Na2GeBr4 (Cmmm, orthorhombic); TM; cell volume per atom 27.9 Å3/atom
KYS2 (R-3m, rhombohedral); r2SCAN; cell volume per atom 25.9 Å3/atom [lab value: volume 25.54 Å³/atom (293 K, diffraction)]
Pb4SnSTe4 (R-3m, rhombohedral), ε_biax = +2% in the (10-10) plane; r2SCAN; cell volume per atom 33.3 Å3/atom
pyrochlore Lu2Ti2O7, uniaxially strained by +0.5% along [001]; r2SCAN+rVV10+SOC; cell volume per atom 11.3 Å3/atom
NiGe (P213, cubic); WC; cell volume per atom 12.8 Å3/atom [lab value: NiGe (Pnma): volume 13.40 Å³/atom (diffraction)]
ordered Hg0.5Mg0.5Se0.75Te0.25 (P-4m2, tetragonal), ε_biax = -0.8% in the (100) plane; HSE06; cell volume per atom 29.0 Å3/atom
Nb2Co (I4/mcm), -1.5% biaxial strain in the (110) plane; r2SCAN+rVV10; cell volume per atom 15.1 Å3/atom
ordered Sn0.25Si0.75 (P3m1, trigonal), ε_biax = +0.75% in the (0001) plane; r2SCAN; cell volume per atom 23.8 Å3/atom
NaHS (I4/m, tetragonal), ε_biax = +2.4% in the (001) plane; PBEsol; cell volume per atom 17.3 Å3/atom
Mg6Ga2N (Fm-3m, cubic); r2SCAN+D4; cell volume per atom 17.4 Å3/atom
TlFeS2 (C2/m, monoclinic); MS0 (remark: not the ground state; doubtful); cell volume per atom 22.7 Å3/atom [lab value: volume 23.69 Å³/atom (diffraction)]
CaAl2O4 (P21/m); SevenNet-0 (machine-learned potential); cell volume per atom 10.7 Å3/atom [lab value: CaAl2O4 (P21/c): volume 12.73 Å³/atom (diffraction)]
NaScCdF6 (P3, trigonal); HSE06; cell volume per atom 11.2 Å3/atom
ordered Cd0.25Hg0.75S (P-43m, cubic); HSE06; cell volume per atom 25.8 Å3/atom
RbAu3Te2 (P-3m1, trigonal); PBEsol; cell volume per atom 31.9 Å3/atom
PtPd (Pmmn, orthorhombic); PBEsol; cell volume per atom 14.8 Å3/atom
YZn2Ga2 (Fmmm, orthorhombic); BLYP; cell volume per atom 19.7 Å3/atom
Pb3CdS2Se2 (R-3m); MACE-MPA-0 (machine-learned potential); cell volume per atom 26.8 Å3/atom
Ag3AuTe2 (R32, rhombohedral); PET-OMAD-S+D3(BJ) (machine-learned potential); cell volume per atom 26.7 Å3/atom [lab value: Ag3AuTe2 (I4132): volume 23.37 Å³/atom (diffraction)]
CSi11 (Pmm2, orthorhombic); PET-OMAD-S (machine-learned potential); cell volume per atom 18.1 Å3/atom
Rb2Ca2H4ClF (I4/mmm, tetragonal); rVV10; cell volume per atom 20.1 Å3/atom
MgTaIr2 (Fm-3m, cubic); rSCAN; cell volume per atom 15.5 Å3/atom
Na2LiInBr2Cl4 (P1, triclinic), uniaxially strained by -1.6% along [100]; PBEsol; cell volume per atom 26.2 Å3/atom
WSSe (R3m, rhombohedral), ε_biax = +1.5% in the (0001) plane; r2SCAN+D3(BJ); cell volume per atom 19.6 Å3/atom